First-principles data

DFT (r2SCAN) run on CsRuRh3GeAs2 (Cmmm, orthorhombic) finished: ΔHf = -0.5 eV per atom
DFT (r2SCAN) run on Sr10Al4Si6O (Immm, orthorhombic) finished: ΔHf = -0.7 eV per atom
DFT (r2SCAN) run on CsSc3O5 (P-6m2, hexagonal) finished: ΔHf = -3.3 eV per atom
DFT (r2SCAN) run on LiIrGaAl (F-43m, cubic) finished: ΔHf = -0.7 eV per atom
DFT (r2SCAN) run on Ti12Tl5C8 (P-6m2, hexagonal) finished: ΔHf = -0.7 eV per atom
hybrid DFT (HSE06) run on Ti3O3N2 (Cmcm) finished: ΔHf = -2.5 eV per atom
hybrid DFT (HSE06) run on HfMo2O8 (C222, orthorhombic) finished: ΔHf = -2.3 eV per atom
DFT (r2SCAN) run on CsMg6Hf11Cd3ZnB30 (P31m) finished: ΔHf = -0.7 eV per atom
DFT (r2SCAN) run on B20 PtAl (P213, cubic) finished: ΔHf = -1.1 eV per atom; vs measured: formation enthalpy -199.9 kJ/mol, or -1.036 eV/atom (quoted from the de Boer and Pretorius compilations)
hybrid DFT (HSE06) run on SrSn2O5 (Cmcm, orthorhombic) finished: ΔHf = -1.9 eV per atom
DFT (PBEsol) run on La4PdCu2Si3HCl (R3m) finished: ΔHf = -0.9 eV per atom
DFT (r2SCAN) run on Rh3GaSb (P4/nmm) finished: ΔHf = -0.5 eV per atom
DFT (r2SCAN) run on Na2W2O7 (P21/c, monoclinic) finished: ΔHf = -2.3 eV per atom; vs measured: Na2W2O7 (Cmce): formation enthalpy -2485 kJ/mol
HSE06+D3 run on HgGa2S4 (I-4, tetragonal) finished: ΔHf = -0.7 eV per atom
hybrid DFT (HSE06) run on BaLaScZrO6 (R3, rhombohedral) finished: ΔHf = -3.5 eV per atom
DFT (r2SCAN) run on UHfC2 (R-3m, rhombohedral) finished: ΔHf = -0.7 eV per atom
DFT (r2SCAN) run on Hf3VC3N (I4132) finished: ΔHf = -1.1 eV per atom
DFT (r2SCAN) run on Zn2Ti5O12 (C2/m, monoclinic) finished: ΔHf = -3.0 eV per atom
DFT (r2SCAN) run on CsInO2 (I-42d) finished: ΔHf = -1.7 eV per atom
DFT (r2SCAN) run on Ag2Nb3S6 (Cmc21) finished: ΔHf = -1.0 eV per atom
rev-vdW-DF2 run on Cs2Th2As3 (P-3m1, trigonal) finished: ΔHf = -0.9 eV per atom
DFT (PBEsol) run on Zn3Re4Si5O6N10 (Pm, monoclinic) finished: ΔHf = -1.1 eV per atom
DFT (r2SCAN) run on Mn2Co5Ir13 (Cm) finished: ΔHf = -0.1 eV per atom
hybrid DFT (HSE06) run on Sr2HfO4 (Pbca, orthorhombic) finished: ΔHf = -3.3 eV per atom
DFT (r2SCAN) run on HfNbB4 (Cmcm, orthorhombic) finished: ΔHf = -0.9 eV per atom
DFT (r2SCAN) run on ScHfRu2 (Fm-3m, cubic) finished: ΔHf = -0.8 eV per atom
r2SCAN+rVV10 run on Bi2In13Se21 (R-3, rhombohedral) finished: ΔHf = -0.6 eV per atom
DFT (r2SCAN) run on LaBeB5 (P4mm, tetragonal) finished: ΔHf = -0.4 eV per atom
DFT (r2SCAN) run on In2(CN2)3 (R-3c, rhombohedral) finished: ΔHf = 0.0 eV per atom
DFT (r2SCAN) run on Hf5Al3C (P63/mcm, hexagonal) finished: ΔHf = -0.5 eV per atom
DFT (r2SCAN) run on LiBaAlAs2 (Fddd) finished: ΔHf = -1.1 eV per atom
DFT (r2SCAN) run on SrPb2In2O8 (P21/m) finished: ΔHf = -1.6 eV per atom